First-principles data

* epsilon-InSe (space group P6̄m2, #187), -3% biaxial strain in the (0001) plane: LDA (VWN) computed band gap 0.64 eV; vs experiment: unstrained InSe (P-6m2): band gap = 1.31 eV (4 K, near-band-edge photoluminescence peak)
* trigonal Cd2 Se1 Te1 (space group P3m1, #156): mBJ computed band gap 1.36 eV
* Cl, nanosheet: HSE computed band gap 0.00 eV
* monoclinic Ge5 N8 Si1 (space group Pm, #6): GGA-PBEsol computed band gap 2.10 eV
* trigonal Al1 B1 Ga2 N4 (space group P3m1, #156): GW (G0W0 from PBE) computed band gap 3.67 eV
* 1T-SnS₂, -3.6% uniaxial strain along [1-100], other dimensions held: PBE+D3(BJ) computed band gap 1.09 eV; vs experiment: SnS2 (P-3m1): band gap = 2.2 eV (n-type)
* trigonal Al2 In3 N6 Sc1 (space group P31m, #157), -1.6% uniaxial strain along [11-20]: HSEsol computed band gap 2.17 eV
* trigonal Ga3 In1 Te4 (space group P3m1, #156), +1% uniaxial strain along [1-100]: HSE06@PBE computed band gap 0.57 eV
* Ba4TeSe3 (space group Pm-3m): GW (G0W0 from PBE) computed band gap 2.92 eV
* GaAlN2 (space group P3m1), on the lattice of InAlN2: GW (G0W0 from PBEsol) computed band gap 2.77 eV
* monoclinic Hf1 O4 Ti1 (space group P2₁, #4), +0.8% biaxial strain in the (001) plane: GGA-PBEsol computed band gap 2.51 eV; vs experiment: Hf1 O4 Ti1 (orthorhombic, Pbcn): optical gap = 3.42 eV (film, annealed, indirect allowed transition, XPS Hf:Ti 0.38:0.62, optical absorption)
* tetragonal O3 Pb1 Sn2 (space group P4/nmm, #129): HSE computed band gap 0.83 eV
* orthorhombic Ba1 H2 Te2 Ti1 (space group Pmm2, #25), +2.25% biaxial strain in the (100) plane: SCAN computed band gap 0.18 eV
* orthorhombic Hf1 Se8 Ti1 Zr2 (space group Amm2, #38): optB86b-vdW+U computed band gap 0.72 eV
* wurtzite CdS (space group P6₃mc, #186): GGA-PBEsol computed band gap 0.96 eV; vs experiment: band gap = 2.4 eV (295 K)
* trigonal Pt1 S2 (space group P3̄m1, #164): rev-vdW-DF2 computed band gap 0.20 eV; vs experiment: band gap = 0.95 eV (layer-type structure)
* orthorhombic Cd2 Cl3 Hg2 I5 (space group Pmm2, #25), +3% biaxial strain in the (001) plane: HSE06@PBE computed band gap 2.04 eV
* tetragonal Cu3 Te2 (space group P4mm, #99), +3% biaxial strain in the (001) plane: GGA-PBE computed band gap 0.00 eV
* wurtzite AlP: GGA-PBE computed band gap 1.96 eV; vs experiment: AlP (F-43m): band gap = 2.49 eV
* monoclinic S8 Sn3 Zr1 (space group C2/m, #12), +1% uniaxial strain along [010]: PBE0@PBE (remark: doubtful: the k-points may have missed a band edge, or a crossing of bands) computed band gap 1.56 eV
* monoclinic Cd1 O4 Sn3 (space group Cm, #8), on the lattice of Sn3GeO4: r²SCAN0 computed band gap 1.76 eV
* orthorhombic O6 Sn2 Ti1 Zr1 (space group Amm2, #38), +1.5% biaxial strain in the (001) plane: LDA computed band gap 1.95 eV
* rhombohedral Al1 In2 N4 Sc1 (space group R3m, #160): PW91 computed band gap 1.62 eV
* rock-salt SrSe, +1.2% uniaxial strain along [001]: PBE0 computed band gap 4.15 eV; vs experiment: unstrained SrSe (NaCl type, Fm-3m): optical gap = 3.73 eV (300 K, absorption edge)
* tetragonal As1 Ba1 Ni2 P1 (space group P4mm, #99): GGA-PBE computed band gap 0.00 eV
* orthorhombic Ge1 Ni2 Si1 (space group Pmc2₁, #26), -2.4% biaxial strain in the (001) plane: rev-vdW-DF2 computed band gap 0.00 eV
* trigonal Cd1 Mg2 Se1 Te2 (space group P3m1, #156): GGA-PBE computed band gap 1.13 eV
* trigonal Al2 B1 N4 Sc1 (space group P3m1, #156): r²SCAN+SOC computed band gap 2.75 eV
* trigonal Ga1 In3 S2 Se2 (space group P3m1, #156): PBE+D3(BJ) computed band gap 0.59 eV
* TiO₂ (anatase): GW (G0W0 from PBEsol) computed band gap 3.62 eV; vs experiment: band gap = 3.15 eV (anatase)
* Ni3 Te8 V1, nanosheet, +1.5% biaxial strain in its plane: LDA computed band gap 0.00 eV
* rhombohedral Al1 Cu1 O2 (space group R3m, #160), at 4.5 GPa: GGA-PBE computed band gap 0.93 eV